According to PET-OMat-S (machine-learned potential), CrFe2Pd2 (I4/mmm) has a shear modulus (Hill average) of 65.57 GPa, a Young's modulus (Hill average) of 175.1 GPa, an elastic constant C11 of 288.0 GPa, an elastic constant C12 of 88.47 GPa, an elastic constant C13 of 151.6 GPa and an elastic constant C33 of 235.5 GPa.

At the PET-MAD-S 1.6 (machine-learned potential) level, ZrWO4 (Pc) shows a shear modulus (Hill average) of 81.66 GPa, a Young's modulus (Hill average) of 216.7 GPa, a highest zone-centre vibration of the computed cell of 670.8 cm⁻¹, a Poisson's ratio (Hill average) of 0.327, a longitudinal speed of sound in a polycrystal of 6.118 km/s and a transverse speed of sound in a polycrystal of 3.101 km/s.

At the PET-OMat-S (machine-learned potential) level, MgZrIrIn (F-43m) shows a shear modulus (Hill average) of 52.30 GPa, a Young's modulus (Hill average) of 138.2 GPa, an elastic constant C11 of 157.3 GPa, an elastic constant C12 of 114.4 GPa, an elastic constant C44 of 93.45 GPa and a Poisson's ratio (Hill average) of 0.321.

According to PET-OMat-S (machine-learned potential), ZrWIr6 (P-6m2) has a shear modulus (Hill average) of 169.9 GPa, a Young's modulus (Hill average) of 428.5 GPa, an elastic constant C11 of 534.9 GPa, an elastic constant C12 of 178.3 GPa, an elastic constant C13 of 164.8 GPa and an elastic constant C33 of 605.5 GPa.

At the PET-OMAD-S (machine-learned potential) level, A15 Zr3Sn shows a shear modulus (Hill average) of 32.56 GPa, a Young's modulus (Hill average) of 87.67 GPa, an elastic constant C11 of 178.7 GPa, an elastic constant C12 of 53.42 GPa, an elastic constant C44 of 20.34 GPa and a Poisson's ratio (Hill average) of 0.346.

At the PET-OMAD-S (machine-learned potential) level, rock-salt CaO (Fm-3m) shows a shear modulus (Hill average) of 76.16 GPa, a Young's modulus (Hill average) of 185.6 GPa, an elastic constant C11 of 217.8 GPa, an elastic constant C12 of 55.89 GPa, an elastic constant C44 of 73.12 GPa and a Poisson's ratio (Hill average) of 0.218. In the lab, it shows a shear modulus of 81 GPa, a Young's modulus of 181 GPa (polycrystal, 273 K), a C11 of 224 GPa (cubic), a C12 of 57.67 GPa (single crystal, 300 K, resonant ultrasound spectroscopy), a C44 of 80.6 GPa (lime, single crystal, 298 K) and a Poisson's ratio of 0.212 (rock salt, 298 K, Hill average of single-crystal constants, ultrasonic pulse).

At the MACE-MPA-0 (machine-learned potential) level, PdCu6Zn (P4/mmm) shows a shear modulus (Hill average) of 46.28 GPa, a Young's modulus (Hill average) of 124.3 GPa, an elastic constant C11 of 215.7 GPa, an elastic constant C12 of 65.38 GPa, an elastic constant C13 of 117.6 GPa and an elastic constant C33 of 159.5 GPa.

At the PET-OMAD-S (machine-learned potential) level, tetragonal PtO shows a shear modulus (Hill average) of 39.56 GPa, a Young's modulus (Hill average) of 111.4 GPa, an elastic constant C11 of 246.7 GPa, an elastic constant C12 of 134.5 GPa, an elastic constant C13 of 199.0 GPa and an elastic constant C33 of 348.6 GPa.